Within SevenNet-l3i5 (machine-learned potential), Zr2Ti2Fe2As3 (space group Amm2, #38) is found to have a V/N of 15.8 Å³ per atom.

δ′-dititanium nitride (space group I41/amd, #141) was studied in DFT (PBEsol), where its V/N equals 12.3 Å³ per atom. When it is measured, the volume is 12.58 Å³/atom (diffraction).